Calculated properties

Ta3Pd [Cmcm] was studied in PBEsol, where its Debye temperature from elastic wave velocities equals 270.6 K.

FeGa4 [P4/mmm] was studied in PBEsol, where its electronic density of states near the Fermi level (within about 0.4 eV) equals 0.614 states/eV per atom, its electron spin polarization in an energy window around EF equals -22.85 %, its ω_max(Γ) of the simulation cell equals 266.2 cm-1 and its largest atomic spin magnetic moment equals 1.439 Bohr magnetons.

Within ωB97X, O2Si [I41/amd] is found to have a calculated minimum direct band gap of 14.70 eV. Experiment gives O2Si (P42/mnm) an optical gap of 8.75 eV (single crystal, 290 K, optical absorption threshold).

V5CoSi2 [P-4m2] was studied in PBEsol, where its electronic density of states near the Fermi level (within about 0.2 eV) equals 0.763 states/eV per atom.

Within PBEsol, Cd3Zr [Pm-3m] is found to have an electronic density of states near the Fermi level (within about 0.2 eV) of 0.800 states/eV per atom, a Fermi-surface average of vF of 3.925 10⁵ m/s, a Hill-averaged shear modulus GH of 36.20 GPa, an E_VRH of 95.80 GPa, a C11 of 113.9 GPa and a C12 of 78.61 GPa.

Within r2SCAN+rVV10, Au2In2SbSn [R3m] is found to have an electronic density of states near the Fermi level (within about 0.2 eV) of 0.296 states/eV per atom.

Within r2SCAN, BiOSbTe2 [Cmc21] is found to have a hole effective mass (harmonic mean over directions) of 0.438 m0.

C9Fe3O9Te2 [P-1] (at 1.5 GPa) was studied in r2SCAN+rVV10, where its maximum first-shell bond length around iron equals 1.781 Å and its volume change equals -9.071 %.

CoTa2W2 [I4/mmm] was studied in PBEsol (remark: not the ground state), where its cell volume per atom equals 15.4 Å^3/atom.

Within r2SCAN+rVV10, Cl2PbSSr [P2/m] is found to have a volumetric mass density of 4.520 g/cc, a ⟨dNN⟩ of 2.888 Å, a unit cell dimension a of 7.436 Å, a unit-cell parameter b of 4.301 Å, a lattice parameter c of 9.468 Å and a ∠(a, c) of the conventional cell of 105.1 °.

Within GFN1-xTB (tight binding), Pd7In [I4/mmm] (-4.5% uniaxial strain along [001], other dimensions held) is found to have an energy relative to the unstrained structure of 16.67 meV/atom and a tension-positive uniaxial stress of -7.928 GPa.

Mo3NbTi2 [R-3m] was studied in PET-MAD-S 1.6 (machine-learned potential), where its Hill-averaged shear modulus GH equals 75.88 GPa, its E_VRH equals 199.8 GPa, its C11 equals 299.7 GPa, its C12 equals 144.8 GPa, its C13 equals 113.9 GPa and its C33 equals 290.5 GPa.

RbRhS2 [R-3m] was studied in WC, where its C33 equals 92.72 GPa, its C44 equals 38.63 GPa, its Poisson's ratio (Voigt–Reuss–Hill average) equals 0.275, its longitudinal sound speed in the polycrystalline material equals 4.944 km s⁻¹, its shear sound speed (polycrystalline) equals 2.753 km s⁻¹ and its Debye temperature from elastic wave velocities equals 333.0 K.

Within r2SCAN, AlGaIn2P3Sb [Pm] is found to have a cell volume per atom of 25.1 Å^3/atom.

Within HSE06+D3, C18H4F4N4S4 [P-1] is found to have a cell volume per atom of 12.5 Å^3/atom. In the lab, C18H4F4N4S4 (P-1) shows a volume of 12.15 Å³/atom (93 K, diffraction).

Within PET-MAD-S 1.6 (machine-learned potential), Hf2In2C [R-3m] is found to have a heat of formation of -0.67 eV atom⁻¹.

Within PBEsol, CdNb2O6 [C2/m] (-2.4% biaxial strain in the (001) plane) is found to have an optical transition energy (median) of 7.302 eV, an energy relative to the unstrained structure of 10.86 meV/atom and an average in-plane stress (σxx + σyy)/2 (tensile > 0) of -5.355 GPa.

Within HSE06, Fe6PdPt [P-6m2] is found to have a calculated band gap Eg of 0.00 eV.

AsIr2Pd2Sb [P4mm] was studied in vdW-DF-cx, where its electronic density of states near the Fermi level (within about 0.2 eV) equals 0.148 states/eV per atom.

Y3Ni2MnAl3 [P-62m] (spins up-up-down) was studied in WC (remark: doubtful), where its energy relative to the solution from a ferromagnetic initial guess equals -16.30 meV per Mn atom.

Within M06, AgAuK2P2Rb2 [Pm] (+0.75% biaxial strain in the (010) plane) is found to have a calculated minimum direct band gap of 2.465 eV.

AlGaS2Te [Pmm2] (+4.5% shear strain between [100] and [001]) was studied in SCAN0, where its calculated band gap Eg equals 4.06 eV.

Ba6MoO12W [R-3] (+2% biaxial strain in the (10-10) plane) was studied in HSE06, where its cell volume per atom equals 18.7 Å^3/atom.

Within rSCAN, Al4Mo3W2 [P-3m1] is found to have an electronic density of states near the Fermi level (within about 0.2 eV) of 0.843 states/eV per atom.